Calculated properties

PBEsol predicts that InBNSb(11-20) surface (P3m1, no. 156) (3.6 Å film) has a mean distance to the nearest neighbour of 1.776 Å, a distance between the film's outermost nuclei of 2.767 Å and a shortest distance between two atoms of 1.374 Å.

r2SCAN gives the point defect O_N (site 5 of 6) in HfZr3Ti2N6 (hafnium zirconium titanium nitride) (Amm2, no. 38) (8.33% O) a density of states within about 0.4 eV of the Fermi level of 0.363 states/eV per atom.

PBE gives the (11-20) surface of CdHgTe2 (cadmium mercury telluride) (R3m, no. 160) (4.7 Å film) an electron affinity of 3.66 eV.

PBEsol gives the point defect N_O (site 1 of 6) in Ba3Sr3P4O16 (C2/m, no. 12) (1 in 16) a lattice constant a of 14.02 Å, a lattice constant b of 5.504 Å, a lattice constant c of 9.571 Å, a mean distance from the doped site to its nearest neighbour of 1.626 Å and a change in volume per atom of 1.222 %.

PBEsol gives TaNiSi (tantalum nickel silicide) (F-43m, no. 216) a volume of 14.7 Å³ per atom.

PET-MAD-S 1.6 (machine-learned potential) predicts that the point defect C_N (next to 2 Hf and 4 Zr) in HfZrN2 (hafnium zirconium nitride) (P4/mmm, no. 123) (1 in 16) has a substitution energy of 1.30 eV.

r2SCAN0+D4 predicts that Ag8SO3 (F-43m, no. 216) (remark: doubtful: it includes the strain energy of another functional's geometry) has an energy of mixing from Ag2O and Ag2S in the Pn-3m structure of 27.88 meV/atom.

PET-MAD-S 1.6+D3(BJ) (machine-learned potential) predicts that intermetallic MoSn2(0001) surface (P6_222, no. 180) (4.9 Å film) has a surface energy of 1.55 J/m².

r2SCAN predicts that intermetallic CrAu3(111) surface (Pm-3m, no. 221) (9.3 Å film) has a net moment of 1.16 μB per atom.

PBE gives Ba4ZrO6 (barium zirconium oxide) (R-3c, no. 167) a computed band gap of 3.22 eV.

PBE gives the (001) surface of marcasite FeTe2 (Pnnm) (9.7 Å film) (remark: doubtful) a mean distance to the nearest neighbour of 2.467 Å, a distance between the film's outermost nuclei of 7.875 Å and a shortest distance between two atoms of 2.404 Å.

PBEsol predicts that the (11-20) surface of alpha-Ta2C (P-3m1) (6.2 Å film) has a mean distance to the nearest neighbour of 2.114 Å, a distance between the film's outermost nuclei of 4.564 Å and a shortest distance between two atoms of 2.088 Å.

PBE gives a neutral Sn-on-Ge antisite (site 3 of 7) in SnGe7 (Pmm2) (32-atom cell) a mean outward shift of the defect site's first shell of neighbours of 0.109 Å and a largest shift of a host atom of 0.128 Å.

r2SCAN+D3(BJ) gives intermetallic La5Pb3 (P6_3/mcm, no. 193) a density of states within about 0.4 eV of the Fermi level of 0.874 states/eV per atom.

r2SCAN+D3(BJ) gives the (001) surface of anhydrite II (calcium sulphate) (3.5 Å film) an electron affinity of 1.52 eV.

PBE+D3(BJ) predicts that a neutral S interstitial in 2H-MoS2 (P63/mmc) (under +0.75% of biaxial strain in the (0001) plane, 24-atom cell, Mo-rich) has a defect formation energy of 4.17 eV.

LAK predicts that the point defect Bi_Ge in Si2GeSn (R3m, no. 160) (1 in 7) (remark: doubtful) has a density of states within about 0.4 eV of the Fermi level of 0.166 states/eV per atom.

PBEsol+U gives Pb4Zn2SeTe5 (Pm, no. 6) a computed widest gap near the Fermi level of 0.514 eV and a computed gap between filled and empty levels of 0.514 eV.

PET-MAD-S 1.6+D3(BJ) (machine-learned potential) gives alpha-NaFeO2-type potassium bismuth disulfide(11-20) surface (12.3 Å film) a surface energy of 0.50 J/m².

r2SCAN gives intermetallic Fe3Co(010) surface (Immm, no. 71) (4.0 Å film) (remark: doubtful: it includes the strain energy of another functional's geometry) a surface energy of 2.58 J/m².

WC predicts that the (110) surface of chalcopyrite CuGaSe2 (I-42d) (9.9 Å film) has an electron affinity of 4.07 eV. In experiments on CuGaSe2 (I-42d), the electron affinity is 4 eV.

AM05 predicts that a (100) film of RhCo (about 8 Å thick ({0001} on the underlying hexagonal axes)) has a density of states within about 0.2 eV of the Fermi level of 1.502 states/eV per atom, a spin polarisation near the Fermi level of -9.57 % and a largest spin moment on one atom of 1.857 μB.

PBE predicts that rutile iridium dioxide(001) surface (4.7 Å film) has a work function of 4.73 eV.

PBEsol gives niobium(IV) carbide (P6_3/mmc, no. 194) an energy of formation of -0.55 eV per atom. When NbC (Fm-3m) is measured, the formation enthalpy is -134.9 kJ/mol, or -0.6991 eV/atom (298 K).

PBEsol gives the neutral point defect Ta_Nb in TaNbCN (R3m, no. 160) (28-atom cell) a mean outward shift of the defect site's first shell of neighbours of -0.021 Å and a largest shift of a host atom of 0.025 Å.

rSCAN gives the point defect Mo_Fe (next to 8 Fe) in triiron aluminide (Fm-3m, no. 225) (1 in 24) (remark: doubtful) a density of states within about 0.4 eV of the Fermi level of 0.819 states/eV per atom, a spin polarisation near the Fermi level of -50.75 %, a net spin moment of the cell of 53.51 μB and a largest spin moment on one atom of 2.610 μB.

PBEsol gives In2AlPSb2 (Cm) a bulk modulus of 54 GPa.

PBE predicts that the (010) surface of MgZn2O3 (magnesium zinc oxide) (Imm2, no. 44) (14.5 Å film) has a computed smallest direct gap of 1.697 eV. In experiments on MgZn2O3 (alloy, P63mc), the band gap is 3.99 eV (film, optical transmission).

rev-vdW-DF2 predicts that B20 RuGe(001) surface (4.9 Å film) has a work function of 4.88 eV.

HSE06@PBE predicts that rutile magnesium difluoride(101) surface (5.2 Å film) has a computed smallest direct gap of 8.312 eV. Measurements on bulk MgF2 (P42/mnm) find a band gap of 12.0 eV.

PBE predicts that ScTaMo4 (F-43m) has an energy of formation of -0.03 eV per atom.

HSE06@PBE gives a neutral P-on-Lu antisite in xenotime-type LuPO4 (36-atom cell) a computed widest gap near the Fermi level of 6.158 eV and a computed gap between filled and empty levels of 6.158 eV. Experiment gives undoped LuPO4 (I41/amd) a band gap of 8.3 eV.